First-principles data

crystal & symmetry & case & functional & remark & result & measured \\
\hline
SrNb2Ir2 & I4/mmm & - & HISS & - & DOS within ~0.2 eV of E$_{F}$ 0.437 states/eV per atom & - \\
orthorhombic Li$_{2}$Ag$_{2}$TiSe$_{4}$ & C222 & - & DFT (PBEsol) & doubtful & relative permittivity ε$_{r}$ (electronic contribution, averaged over directions) 6.492; static refractive index n(0) averaged over directions 2.548 & - \\
2H-NbSe2 & P63/mmc & - & GFN1-xTB (tight binding) & - & DOS within ~0.2 eV of E$_{F}$ 1.510 states/eV per atom & - \\
PdZn3 & P63/mmc & - & OFR2 & - & volume 13.7 Å3/atom & - \\
Rh3Pt6Zn2Cd & C2/m & - & vdW-DF2 & - & volume 16.7 Å3/atom & - \\
hexagonal Sc$_{3}$CoAl$_{3}$SiGe & P$\bar{6}$ & - & TM & - & DOS within ~0.4 eV of E$_{F}$ 0.344 states/eV per atom; ΔH$_{mix}$ relative to Sc$_{3}$CoAl$_{3}$Ge$_{2}$ (P$\bar{6}$2m) and Sc$_{3}$CoAl$_{3}$Si$_{2}$ (P$\bar{6}$2m) -0.154 meV/atom & - \\
rhombohedral ZnSnPAs & R3m & - & MACE-MPA-0 (machine-learned potential) & - & C44 15.25 GPa; Poisson's ratio from the Hill-averaged bulk and shear moduli 0.305; longitudinal sound speed in the polycrystalline material 4.055 km/s; aggregate shear-wave velocity V$_{S}$ 2.149 km/s; elastic Debye temperature θ$_{D}$ 244.9 K & - \\
Ta2HfC2Si & I4mm & on the lattice of Ta2NbC2Si & HISS & - & calculated VBM–CBM gap 0.00 eV & - \\
B4P3Sb & P3m1 & -0.5% uniaxial strain along [1-100] & BEEF-vdW & doubtful: the smearing may have much effect on the result; without LO-TO splitting & maximum zone-center phonon frequency (no LO-TO splitting) 787 1/cm & - \\
In3Ga2As2Sb3 & R3m & - & HISS & - & calculated VBM–CBM gap 0.24 eV & - \\
monoclinic VOCl$_{2}$Br & C2/m & - & rVV10 & - & lowest zone-center optical phonon frequency (negative if imaginary) -376.4 1/cm & - \\
AlSiTe3 & C2/m & +1.5% biaxial strain in the (001) plane & DFT-LDA & - & E$_{strained}$ − E$_{unstrained}$ 4.838 meV/atom; direction-averaged in-plane stress σ$_{ip}$ (positive for tension) 1.788 GPa & - \\
monoclinic Rb$_{2}$CaThO$_{4}$ & P2/m & - & DFT (PBEsol) & - & m$_{e}$* 0.62 m_0 & - \\
tetragonal SrPt$_{2}$GaAl & I$\bar{4}$m2 & - & HSE06 hybrid DFT & - & calculated VBM–CBM gap 0.00 eV & - \\
orthorhombic Sn$_{3}$Si$_{6}$C & Imm2 & under an applied pressure of 2 GPa & rSCAN & - & calculated VBM–CBM gap 0.00 eV & - \\
orthorhombic Cu$_{2}$GeS$_{2}$Se & Imm2 & (001) biaxial strain, ε = +1% & r2SCAN+D3(BJ)-ATM & - & DOS within ~0.2 eV of E$_{F}$ 0.042 states/eV per atom; E$_{strained}$ − E$_{unstrained}$ 1.130 meV/atom; direction-averaged in-plane stress σ$_{ip}$ (positive for tension) 0.940 GPa & - \\
trigonal ZnSe (zinc selenide) & P3m1 & - & HSE06 hybrid DFT & - & calculated smallest direct gap 2.452 eV & ZnSe (F-43m): band gap 2.7 eV (p-type) \\
rhombohedral Mg$_{2}$Zn$_{3}$SSe$_{4}$ & R3m & - & r2SCAN meta-GGA & - & hole effective mass m$_{h}$* harmonically averaged over directions 0.372 m_0 & - \\
Sn3Ge8Si & P3m1 & - & GFN1-xTB (tight binding) & - & C44 20.61 GPa; Poisson's ratio from the Hill-averaged bulk and shear moduli 0.333; hardness (Vickers, empirical estimate) 3.748 GPa; longitudinal sound speed in the polycrystalline material 4.383 km/s; aggregate shear-wave velocity V$_{S}$ 2.194 km/s; elastic Debye temperature θ$_{D}$ 247.6 K & - \\
tetragonal Ti$_{4}$AuZn & P4/mmm & - & LAK & - & DOS within ~0.2 eV of E$_{F}$ 0.575 states/eV per atom & - \\
cubic Cu$_{3}$N (copper nitride) & Pm$\bar{3}$m & - & PBEsol+U & - & calculated smallest direct gap 1.752 eV & Cu3N (Pm-3m): smallest direct gap 1.9 eV (direct Tauc gap, N-rich film sputtered in N2+Ar at 5.0 Pa, surface oxidised, transmission) \\
tetragonal MgHgSe$_{2}$ & I$\bar{4}$2d & - & DFT (PBEsol) & without LO-TO splitting & maximum zone-center phonon frequency (no LO-TO splitting) 284 1/cm & - \\
monoclinic Hf$_{2}$TiS$_{5}$Se & Cm & - & DFT-LDA & - & calculated VBM–CBM gap 0.33 eV & - \\
orthorhombic HfNi$_{4}$Ga & Cmmm & - & DFT (PBEsol) & - & lowest zone-center optical phonon frequency (negative if imaginary) 49.48 1/cm; electron-phonon mass enhancement parameter λ 0.301; electron mean free path (EMFP) at 300 K 6.600 nm & - \\
MgCu2HfTe4 & I-42m & -3% biaxial strain in the (001) plane & r2SCAN meta-GGA & - & calculated VBM–CBM gap 0.89 eV & - \\
CsKLa2O4 & P-6m2 & - & r2SCAN meta-GGA & - & m$_{e}$* 0.65 m_0 & - \\
cubic Ta$_{3}$NbCo$_{4}$Ge$_{4}$ & P$\bar{4}$3m & ε_[110] = +1%, uniaxial & MACE-MPA-0+D3(BJ) (machine-learned potential) & - & E$_{strained}$ − E$_{unstrained}$ 0.895 meV/atom; uniaxial stress σ (positive in tension) 1.904 GPa & - \\
orthorhombic Na$_{2}$InGaH$_{4}$ & Amm2 & ε_[001] = +2.4%, uniaxial & PBEsol+D3 & - & calculated VBM–CBM gap 0.90 eV & - \\
Pt2Mo-type VNi$_{2}$ & - & - & MEAM (force field) & doubtful: it relaxed to a cell whose proportions differ from the given one's by over 8% & volume 12.1 Å3/atom & volume 11.57 Å³/atom (diffraction) \\
Sc2O2Se & P-3m1 & -3% uniaxial strain along [0001], other dimensions held & rVV10 & - & lowest zone-center optical phonon frequency (negative if imaginary) 158.1 1/cm & - \\
trigonal MgCd$_{7}$SSe$_{7}$ & P3m1 & under biaxial strain of -1.5% in the (0001) plane, other dimensions fixed & HSE06 hybrid DFT & - & average nearest-neighbor distance ⟨d$_{NN}$⟩ 2.597 Å; min. Se–1NN distance 2.561 Å; distance from Se to its farthest first-shell neighbor 2.645 Å & - \\
Fr3At2IBr3Cl3 & Cm & - & r2SCAN meta-GGA & - & max. Γ phonon freq. (computed cell) 234.0 1/cm; ΔH$_{mix}$ relative to FrIBrCl (R3m) and FrAtBrCl (R3m) 0.072 meV/atom & - \\